At the LDA level, rhombohedral Ni₃S₂ shows a DOS near EF (about ±0.4 eV) of 0.419 states/eV per atom.
According to MS2, CuGeO2 [P3m1] (remark: doubtful: the average over energy may be far from the value at the Fermi level itself, and can even change the other way) has a DOS near EF (about ±0.4 eV) of 0.546 states/eV per atom and a DOS spin polarization near EF of -42.61 %.
According to MS2, ordered Hf₀.₂₅Zr₀.₂₅Ti₀.₅Ge [Pmm2, no. 25] (1 + 1 superlattice) has a DOS near EF (about ±0.4 eV) of 0.485 states/eV per atom.
According to PBE, ZrC [P63mc] has a DOS near EF (about ±0.4 eV) of 0.098 states/eV per atom.
At the vdW-DF-cx level, C₂SiV [P6₃mc, no. 186] shows a DOS near EF (about ±0.4 eV) of 0.540 states/eV per atom.
At the PBEsol level, NNi₃ [P6₃22, no. 182] shows a DOS near EF (about ±0.4 eV) of 0.621 states/eV per atom.
At the PBEsol level, N₆Nb₅Ta [P-62m, no. 189] shows a DOS near EF (about ±0.4 eV) of 0.202 states/eV per atom.
At the PBEsol level, eta-AuSn₄ [Ccce, no. 68] shows a DOS near EF (about ±0.4 eV) of 0.462 states/eV per atom.
According to PBEsol, HfZr2MoN4 [Cm] has a DOS near EF (about ±0.4 eV) of 0.450 states/eV per atom.
At the PBE level, Si₂TaZr [Pmn2₁, no. 31] shows a DOS near EF (about ±0.4 eV) of 0.452 states/eV per atom.
According to LDA, Ge₂Ni₂PtRuSi₂ [P1, no. 1] (2 + 2 superlattice) has a DOS near EF (about ±0.4 eV) of 0.287 states/eV per atom.
At the PBE level, C₃Nb₂Ta [Cm, no. 8] shows a DOS near EF (about ±0.4 eV) of 0.757 states/eV per atom.
At the PBEsol level, NTaW [P3m1, no. 156] (3 + 3 superlattice) shows a DOS near EF (about ±0.4 eV) of 0.497 states/eV per atom.
According to PBE, PtAu [P4/mmm] (3 + 3 superlattice) (remark: doubtful) has a DOS near EF (about ±0.4 eV) of 0.866 states/eV per atom.
At the RPBE level, Mo₂NbNi [Fm-3m, no. 225] shows a DOS near EF (about ±0.4 eV) of 1.404 states/eV per atom.
According to PBEsol, MoTaTi [Imma, no. 74] has a DOS near EF (about ±0.4 eV) of 0.784 states/eV per atom.
At the PBE+SOC level, NbW [P4/nmm] (2 + 2 superlattice) shows a DOS near EF (about ±0.4 eV) of 0.658 states/eV per atom.
At the revPBE level, FeGeNi [P6₃/mmc, no. 194] shows a DOS near EF (about ±0.4 eV) of 0.876 states/eV per atom, a DOS spin polarization near EF of -53.76 % and a highest spin moment of any atom of 2.450 Bohr magnetons.
At the LDA+SOC level, ordered W₀.₅Mo₀.₅PSb₀.₅As₀.₅ [Pm, no. 6] (2 + 2 superlattice) shows a DOS near EF (about ±0.4 eV) of 0.372 states/eV per atom.
In the lab, BiFeO3 (R3c) shows an ordered moment of 4.11 μB (rhombohedrally distorted perovskite, single crystal, for Fe). At the r2SCAN level, BiFeO₃ [R3c, no. 161] (remark: not the ground state) shows a DOS near EF (about ±0.4 eV) of 0.265 states/eV per atom, a DOS spin polarization near EF of -26.51 % and a highest spin moment of any atom of 4.002 Bohr magnetons.
According to WC, AgAl [P4/mmm, no. 123] (1 + 1 superlattice) has a DOS near EF (about ±0.4 eV) of 0.355 states/eV per atom, a direction-averaged ωp of 8.383 eV, an intraband plasma energy for polarisation parallel to the basal plane of 8.330 eV, an intraband plasma frequency ωp (E ∥ c) of 8.490 eV, a product of resistivity and electron mean free path, averaged over directions of 8.130 10⁻¹⁶ Ω m² and a ρ0λ within the basal plane of 8.087 10⁻¹⁶ Ω m².
According to PBEsol, Ag₂AlCu [P4/mmm, no. 123] has a DOS near EF (about ±0.4 eV) of 0.284 states/eV per atom.
At the LDA level, CN₃Zr₄ [C2/m, no. 12] shows a DOS near EF (about ±0.4 eV) of 0.296 states/eV per atom.
According to MS2, ordered Hf₀.₅Zr₀.₅VSiGe [Pmm2, no. 25] (1 + 1 superlattice) has a DOS near EF (about ±0.4 eV) of 0.725 states/eV per atom.
According to PBEsol, rock-salt CdTe [Fm-3m] (remark: doubtful) has a DOS near EF (about ±0.4 eV) of 0.378 states/eV per atom.
At the PBE level, NbSc₂Si₄V [Pm, no. 6] (1 + 1 superlattice) shows a DOS near EF (about ±0.4 eV) of 0.459 states/eV per atom.
At the PBEsol+SOC level, C₂NbPbSi₂Sn₂ [Pm, no. 6] (1 + 1 superlattice) shows a DOS near EF (about ±0.4 eV) of 0.326 states/eV per atom.
According to LDA, Mn2Fe2Pt2CoNi [Pc] (2 + 2 superlattice) (remark: doubtful: the average over energy may be far from the value at the Fermi level itself, and can even change the other way) has a DOS near EF (about ±0.4 eV) of 1.291 states/eV per atom.
At the rSCAN level, ordered PdSi₀.₅Ge₀.₅ [P2₁/c, no. 14] (2 + 2 superlattice) shows a DOS near EF (about ±0.4 eV) of 0.297 states/eV per atom.
According to PBEsol, Ag3Au3Sn2 [P-6m2] (remark: doubtful: the average over energy may be far from the value at the Fermi level itself, and can even change the other way) has a DOS near EF (about ±0.4 eV) of 0.282 states/eV per atom.
At the WC level, Al₁₀NbW [P321, no. 150] (2 + 2 superlattice) (remark: doubtful) shows a DOS near EF (about ±0.4 eV) of 0.309 states/eV per atom.
At the PBEsol level, PdPtSe₂Te₂ [P2, no. 3] (2 + 2 superlattice) shows a DOS near EF (about ±0.4 eV) of 0.398 states/eV per atom.